How well do first-principles methods describe KZrF5 (P-1)?

### Volume
| source | value | notes |
|---|---|---|
| PBE0 | 13.96 Å³/atom | calculated |
| r2SCAN meta-GGA | 13.66 Å³/atom | calculated |
| measured | 13.64 Å³/atom | 293 K, diffraction |